DFT results

HSE06+D3 run on MgGa2Se4 in R-3m, No. 166 finished: volume per atom = 23.1 Å3/atom
r2SCAN meta-GGA run on LiBa2ScSi2 in P-4m2, No. 115 finished: net magnetization = 0.00 Bohr magnetons per atom
r2SCAN+rVV10 run on CsZr4N5 in Cmmm finished: ΔHf = -1.54 eV per atom
r2SCAN meta-GGA run on Mg3HgB6O13 in R3m finished: volume per atom = 9.4 Å3/atom
r2SCAN+rVV10 run on (CO2)(TeF6) in P-1, (110) surface finished: surface energy per unit area = 0.11 J/m²
r2SCAN meta-GGA run on Li4SrSi2S2 in P-3m1 finished: volume per atom = 18.9 Å3/atom
r2SCAN+rVV10 run on GaP4N7 in C2/c, No. 15 finished: hole self-trapping energy = 0.69 eV, self-trapped hole level depth = 2.02 eV
r2SCANh run on Li2Ni5O6 in P-3m1, No. 164 finished: volume per atom = 8.8 Å3/atom
r2SCAN meta-GGA run on CaGeSCl in P-3m1, No. 164 finished: crystallographic density Dx = 2.86 g/cm³, energy above the lowest-energy combination of other phases = 33 meV/atom, atomization energy per atom = 4.25 eV per atom
HSE06 hybrid DFT run on orthorhombic LaGaO3 finished: volume per atom = 11.8 Å3/atom [experimental value: volume = 11.74 Å³/atom (diffraction)]
r2SCAN meta-GGA run on Gd2YAl3Si2O10N2 in I4_1/a, No. 88 finished: incompressibility = 189 GPa
the study of doping limits (r2SCAN+rVV10, against HSE06's band edges) run on MgAl2MoTe2S4 in R3m, No. 160 finished: p-type doping limit relative to the valence band maximum = 0.95 eV, n-type doping limit below the conduction band minimum = -0.34 eV
r2SCAN+rVV10 run on BaTaF7 in Pa-3, No. 205 finished: net magnetization = 0.00 Bohr magnetons per atom
r2SCAN+rVV10 run on YBi2Cu2O4 in I4/mmm, No. 139 finished: shear modulus μ = 25 GPa, E = 67 GPa
r2SCAN+rVV10 run on Ta2Mo3O14 in R-3m, No. 166 finished: net magnetization = 0.00 Bohr magnetons per atom
r2SCAN+rVV10 run on Nd11As11Se10 in C2/m finished: crystallographic density Dx = 6.78 g/cm³, energy above the lowest-energy combination of other phases = 24 meV/atom, N(EF) = 0.05 per eV per atom
r2SCAN meta-GGA run on LiScSi in F-43m, No. 216 finished: crystallographic density Dx = 2.15 g/cm³, energy above the lowest-energy combination of other phases = 162 meV/atom, atomization energy per atom = 3.87 eV per atom
r2SCAN+U run on Ni2SiO4 in Imma, No. 74 finished: shear modulus μ = 101 GPa, E = 261 GPa [experimental value: Ni2SiO4 (olivine, Pnma): shear modulus = 80.7 GPa (single crystal, 298 K, Hill average of single-crystal constants, Brillouin scattering)]
r2SCAN+rVV10 run on rhombohedral Bi2Se3 in R-3m finished: shear modulus μ = 20 GPa, E = 51 GPa [experimental value: Bi2Se3 (R-3m): Young's modulus = 70 GPa (360 nm film on c-plane sapphire, nanoindentation)]
r2SCAN meta-GGA run on Zr12Ta5C16O2 in P-3m1, No. 164 finished: calculated band gap Eg = 0.00 eV
r2SCAN+rVV10 run on Ba2MgTeS2 in Pnma, No. 62 finished: ΔHf = -2.03 eV per atom
r2SCAN meta-GGA run on B2 TiRu in Pm-3m finished: net magnetization = 0.00 Bohr magnetons per atom
r2SCAN+rVV10, with faces that a learned potential relaxed and DFT didn't run on GeTa2O6 in C2/c, No. 15 finished: 5 nm particle formation energy from slabs optimized with a machine learning potential rather than DFT = -2.634 eV per atom
BEEF-vdW run on Pt3InSn5 in Imm2, No. 44 finished: crystallographic density Dx = 10.02 g/cm³, energy above the lowest-energy combination of other phases = -4 meV/atom, N(EF) = 0.37 per eV per atom
r2SCAN meta-GGA run on PbSb2O6 in P-31m, No. 162 finished: crystallographic density Dx = 6.85 g/cm³, energy above the lowest-energy combination of other phases = -82 meV/atom, atomization energy per atom = 4.32 eV per atom
HSE06 hybrid DFT run on Ni7AuGa16S32 in C2/m finished: calculated band gap Eg = 1.17 eV
r2SCAN meta-GGA run on Ti3PtN in Pm-3m, No. 221, (100) slab finished: surface energy per unit area = 2.25 J/m²
r2SCAN, without spin-orbit coupling, over all directions run on CaScAl3O7 in P-1, No. 2 finished: electron band mass = 0.50 m_0
r2SCAN meta-GGA run on SrAl2ThO6 in I4/mmm, No. 139 finished: high-frequency dielectric constant = 4.06, lowest optical phonon frequency at Γ = 76 cm⁻¹, highest Γ-point phonon frequency including LO–TO splitting = 753 cm⁻¹
r2SCAN meta-GGA run on La5Tl3 in I4/mcm, No. 140 finished: crystallographic density Dx = 8.15 g/cm³, energy above the lowest-energy combination of other phases = -30 meV/atom, atomization energy per atom = 3.72 eV per atom, N(EF) = 0.72 per eV per atom
r2SCAN+D4 run on Hf2Te13 in C2/m, No. 12 finished: crystallographic density Dx = 6.60 g/cm³, energy above the lowest-energy combination of other phases = 42 meV/atom, N(EF) = 0.36 per eV per atom
r2SCAN+rVV10 run on Tl2CS3 in C2/c, No. 15, (11-1) slab finished: surface energy per unit area = 0.25 J/m²